First-principles data

H5IO3 in P21 was studied in r2SCAN+D4, where its volume equals 12 Å³ per atom.
Within r²SCAN, HfRuH₃ (hafnium ruthenium hydride) in Cmcm is found to have a density of 10.88 g/cm³, an energy above competing phases of -78 meV/atom, a cohesive energy of 4.36 eV/atom and a states at Fermi level of 0.20 per eV per atom.
SrNi₂Ge (strontium nickel germanide) in R3̄m was studied in PBEsol, where its resistivity at 300 K equals 11 μΩ cm.
Rb₃MoN₃ (rubidium molybdenum nitride) in C2/m was studied in r²SCAN, where its net magnetic moment equals 0.0 μB per atom.
Ba₂TlTeO₆ in C2/m was studied in r²SCAN, where its width of the clear window above the lowest plasmon equals 0.76 eV, its width of the hyperbolic range of photon energy equals 0.00 eV, its chroma C* equals 11, its lightness L* equals 48, its redness a* equals -2 and its yellowness b* equals 10.
Li2PtP in R3m was studied in PBEsol, where its resistivity at 300 K equals 19 μΩ cm.
Within HSE06, the Li-Ba-Ca-Bi compound Li₂BaCaBi₂ in P3̄m1 is found to have a calculated least direct gap of 1.18 eV.
TaCoB2 in Pnma was studied in r²SCAN, where its formation energy equals -0.6 eV per atom.
NaAlS2 in R-3m was studied in r²SCAN, where its density equals 2.65 g/cm³, its energy above competing phases equals 41 meV/atom and its cohesive energy equals 4.02 eV/atom.
Within r2SCAN+rVV10, yellow-phase RbSnI3 in Pnma is found to have a density of 4.71 g/cm³, an energy above competing phases of -15 meV/atom and a cohesive energy of 2.76 eV/atom.
Sc₂O (scandium oxide) in I4₁/amd was studied in r²SCAN, where its density equals 3.77 g/cm³ and its states at Fermi level equals 0.51 per eV per atom.
In the lab, Th2N2Te (I4/mmm) shows a volume of 21.81 Å³/atom (diffraction). Within r2SCAN+rVV10, Th2N2Te in I4/mmm is found to have a volume of 22 Å³ per atom.